DFT results

r²SCAN predicts that Ca2Pd2Cd [Immm] has an E$_f$ of -0.68 eV atom⁻¹.

GGA-PBEsol gives LaLuCd$_2$In$_2$ [P3m1] a square-wire resistivity ρ (w = 8 nm, T = 300 K) of 56.0 uOhm cm.

r²SCAN predicts that LiAgBr$_2$ [P$\bar{4}$m2] has an atomic volume of 27.6 A^3/atom.

r²SCAN gives SrMn$_2$Sb$_2$ [P$\bar{3}$m1] a net magnetization of 0.00 μB per atom.

r²SCAN predicts that PdRhO$_2$ [P6$_3$/mmc] has an E$_f$ of -0.73 eV atom⁻¹.

r²SCAN predicts that marcasite-type RuTe2 [Pnnm] (temperature: 300) has a lattice thermal conductivity along the most conductive direction at room temperature (BTE, r2SCAN) of 26.33 W/m·K, a lowest directional κ$_L$ at room temperature (r2SCAN) of 21.17 W/m·K, a κ$_{ph}$ anisotropy (most conductive over least conductive direction) at room temperature in r2SCAN of 1.2, a κ$_L$ (avg., isotopically pure, 300 K, r2SCAN-BTE) of 26.80 W/m·K, a mean phonon Γ/ω (r2SCAN, 300 K) of 0.2 % and a wave-like tunneling fraction of the lattice thermal conductivity at room temperature from the Boltzmann transport equation with r2SCAN of 0.0 %.

DD-r²SCANH with spin-orbit coupling predicts that Na$_2$Ca$_5$I$_{12}$ [P$\bar{1}$] has a lowest direct band-to-band transition energy minus band gap in DD-r2SCANH of 0.08 eV.

r²SCAN's bands fitted to HSE06's (with spin-orbit coupling) gives ZnAs$_2$N$_4$ [Fd$\bar{3}$m] (temperature: 300, bands: hse06, carriers: electrons, doping: 19) an E$_{CBM}$ − E$_{VBM}$ of the bands used (HSE06+SOC) of 2.87 eV.

r²SCAN+rVV10 gives LuScSb [P4/nmm] an atomic volume of 24.2 A^3/atom.

HSE predicts that KNbO$_3$ [R$\bar{3}$] has a calculated electronic band gap of 5.40 eV.

r²SCAN gives LiRh [Pm$\bar{3}$m] a density ρ of 7.58 g/cm³, a cohesion energy of 3.44 eV atom⁻¹ and a N(E$_F$) of 0.894 per eV per atom.

r²SCAN+rVV10 predicts that SrAu$_4$Zn [Cmmm] has a net magnetization of 0.00 μB per atom.

r²SCAN gives pyrite-type SiP$_2$ an atomic volume of 15.6 A^3/atom. As measured, SiP2 (Pa-3) has a volume of 15.28 Å³/atom (diffraction).

r²SCAN+rVV10 gives Cs$_2$SiH$_2$Cl$_4$ [I4/mmm] a net magnetization of 0.00 μB per atom.

r²SCAN+rVV10 gives InTeI [Pmn2$_1$] an atomic volume of 39.1 A^3/atom. As measured, InTeI (P21/c) has a volume of 38.96 Å³/atom (diffraction).

r²SCAN, with a core hole predicts that RuCu$_2$AlSi [P4/nmm] (element: Al) has a site-averaged aluminum 2p3/2 XPS binding energy calculated with a core hole of 72.76 eV and a maximum Al 2p3/2 BE difference between sites of 0.00 eV.